Crystal & Symmetry & System & Method & Result & expt. \\
\hline
MgBe$_{3}$S$_{2}$Te$_{2}$ & Amm2 & - & PET-OMAD-S (machine-learned potential) & lowest optical phonon frequency at Γ (imaginary shown as negative) 57.62 cm⁻¹ & - \\
ordered Cd$_{0.5}$Zn$_{0.5}$Te & Pmn2$_{1}$ & - & DFT-PBEsol & lowest optical phonon frequency at Γ (imaginary shown as negative) 27.54 cm⁻¹; isotropic average of the lattice thermal conductivity tensor at 300 K 4.565 W/(m·K); directionally averaged lattice thermal conductivity at 300 K without isotope scattering 4.644 W/(m·K) & Cd0.5Zn0.5Te (alloy, F-43m): thermal conductivity = 2.473 W/(m K) (295 K, photopyroelectric diffusivity and effusivity) \\
Pd5Pt & P4/mmm & - & WC & lowest optical phonon frequency at Γ (imaginary shown as negative) 66.15 cm⁻¹ & - \\
Ni$_{2}$AgCuIn$_{2}$ & P3m1 & -3% biaxial strain in the (11-20) plane, other dimensions held & SevenNet-l3i5 (machine-learned potential) & lowest optical phonon frequency at Γ (imaginary shown as negative) 79.20 cm⁻¹ & - \\
MgYSn$_{2}$ & P4/mmm & +2.25% shear strain between [001] and [110] & DFT-PBEsol & lowest optical phonon frequency at Γ (imaginary shown as negative) 85.49 cm⁻¹ & - \\
KBrF2 & P63/mmc & - & r²SCAN+D3(BJ) & lowest optical phonon frequency at Γ (imaginary shown as negative) -27.94 cm⁻¹; orientationally averaged electronic relative permittivity ε$_{r}$,∞ 2.178; directionally averaged long-wavelength refractive index 1.476; extraordinary minus ordinary refractive index 0.223 & - \\
TaRh & Pmma & - & DFT-r2SCAN & lowest optical phonon frequency at Γ (imaginary shown as negative) 12.91 cm⁻¹ & - \\
TaNb2Cr2Mo & Cmmm & +1.2% biaxial strain in the (010) plane & DFT-PBEsol & lowest optical phonon frequency at Γ (imaginary shown as negative) 62.06 cm⁻¹ & - \\